EuIn₄ [No. 12] by r2SCAN -> volume 27.9 Å³ per atom [expt.: volume = 27.29 Å³/atom (diffraction)]
TiNbAl₂ [No. 123] by TPSS -> density of states within about 0.4 eV of the Fermi level 0.619 states/eV per atom
Y₅Ge₄ [No. 12] by N12 -> density of states within about 0.4 eV of the Fermi level 0.621 states/eV per atom
ordered PtSe₁.₅Te₀.₅ [No. 10], point defect Br_{Te}, 1/4 substitution by SevenNet-l3i5 (machine-learned potential) (remark: doubtful: it includes the strain energy of another functional's geometry) -> substitution energy 0.22 eV
Zr₈N₂O₃(110) slab [No. 12], 5.5 Å thick film by r2SCAN -> calculated band gap 0.00 eV
ordered GaTe₀.₅S₀.₅, point defect Cd_{Ga} (next to 1 Ga and 3 Te) in a sheet, 1/18 substitution by WC (remark: doubtful) -> work function 4.81 eV
Ga₄AlPSb₄ [No. 160], point defect Cd_{Ga} (site 3 of 4), 1/12 substitution by r2SCAN -> density of states within about 0.4 eV of the Fermi level 0.142 states/eV per atom
Ba₂AuN(112̄0) slab [No. 160], 4.0 Å thick film by HISS (remark: doubtful: it includes the strain energy of another functional's geometry) -> surface energy 0.25 J/m²
CrMnRuSb(110) slab [No. 216], 4.3 Å thick film by PBEsol+SOC (remark: doubtful: the cells may be in different spin or electronic states, so their differences needn't come from the stated change) -> surface energy 1.88 J/m²
WMoCr, film with its surfaces parallel to the (100) planes, ~9 Å thick, indexed on the ordered crystal's axes by HSE06 -> calculated band gap 0.00 eV
CaGe₂O₅ [No. 55], point defect Cd_{Ge} (5-fold site), 1/8 substitution by r2SCAN -> substitution energy 5.31 eV
La₂Cu₃MnGe₄ [No. 21], point defect Sb_{Ge} (site 1 of 3), 1/12 substitution by r2SCAN -> lattice constant a 6.058 Å, lattice constant b 6.093 Å, lattice constant c 10.24 Å, mean distance from the doped site to its 4 nearest neighbours 2.605 Å, change in volume per atom 1.722 %
Ti₆C₃N₂ [No. 12] by MS0 -> density of states within about 0.4 eV of the Fermi level 0.339 states/eV per atom
IrCo(112̄0) slab [No. 187], 5.3 Å thick film by PBEsol -> calculated band gap 0.00 eV
Ta₅Ru, film with its surfaces parallel to the (010) planes, approximately 14 Å thick, {110} in cubic notation by LDA -> density of states within about 0.2 eV of the Fermi level 0.863 states/eV per atom
In5GaP5As [Pmm2] by M06-SX -> calculated widest gap near the Fermi level 1.329 eV, calculated gap between filled and empty levels 1.329 eV